How well do first-principles methods describe C5H6N2S (C2/c)?

### Volume
| source | value | notes |
|---|---|---|
| r²SCAN+rVV10 | 9.98 Å³/atom | calculated |
| expt. | 10.63 Å³/atom | 293 K, diffraction |